DFT results

Q: What does GGA-PBEsol give for ordered Hf0.25Zr0.5Ti0.25O2 (space group Pm, No. 6) (-1.2% biaxial strain in the (001) plane)?
A: The computed band gap is 3.0 eV.

Task: estimate the HSE result for MgNiO2 (space group R-3m).
Answer: computed band gap 4.8 eV

Q: What does HSE06@PBE give for a sheet of ZrNCl (-1.2% biaxial strain in its plane)?
A: The computed band gap is 3.3 eV.

Experiment gives MgO (Fm-3m) a band gap of 7.8 eV (magnesia).
Q: What does GGA-PBE give for magnesium monoxide?
A: The computed band gap is 4.5 eV.

Q: What does GGA-PBEsol give for In3Sn2 (space group Fmmm, No. 69) (+2.4% biaxial strain in the (001) plane)?
A: The computed band gap is 0.0 eV.

Task: estimate the revPBE result for BiAlO3 (space group P63/mmc) (on the lattice of YAlO3).
Answer: computed band gap 1.5 eV

Task: estimate the PBE0@PBE result for AgH4SbO4 (space group P2/m, No. 10).
Answer: computed band gap 2.6 eV

In experiments on Cu3SbS4 (I-42m), the band gap is 0.74 eV (famatinite, 298 K).
Q: What does r2SCAN+rVV10 give for famatinite Cu3SbS4 (space group I-42m, No. 121)?
A: The computed band gap is 0.0 eV.

Q: What does HSE06@PBE give for C2SiN4 (space group Cc, No. 9) (+1.5% shear strain between [010] and [001]) (remark: doubtful: the k-points may have missed a band edge, or a crossing of bands)?
A: The computed band gap is 2.9 eV.

Task: estimate the r²SCAN result for ordered W0.4Mo0.6 (space group C2/m, No. 12) (+1.5% uniaxial strain along [100]).
Answer: computed band gap 0.0 eV

Experimentally, unstrained GeO2 (rutile, P42/mnm) has an optical gap of 5.35 eV (direct-allowed transition).
Q: What does GGA-PBEsol give for α-cristobalite germanium oxide (space group P41212, No. 92) (+1.6% biaxial strain in the (110) plane, other dimensions held)?
A: The computed band gap is 3.4 eV.

Q: What does HSEsol give for ordered In0.5Al0.5YN2 (space group P3m1, No. 156) (P3m1 order with 10% unlike pairs)?
A: The computed band gap is 2.0 eV.

Measurements on BC2N (phase not stated) find a band gap of 2.0 eV.
Task: estimate the HSE result for BC2N (space group Pmm2, No. 25).
Answer: computed band gap 2.8 eV

Task: estimate the optB86b-vdW result for Rb4PCl (space group P-6m2) (remark: doubtful: the gap is so narrow that the bands may be crossed or inverted).
Answer: computed band gap 0.1 eV

Q: What does revPBE give for Ru3Co4Ni (space group Amm2, No. 38)?
A: The computed band gap is 0.0 eV.

When TlInS2 (monoclinic layered, C2/c) is measured, the band gap is 2.23 eV (300 K, optical measurements).
Task: estimate the WC result for TlSe-type thallium indium sulfide (space group I4/mcm, No. 140).
Answer: computed band gap 0.6 eV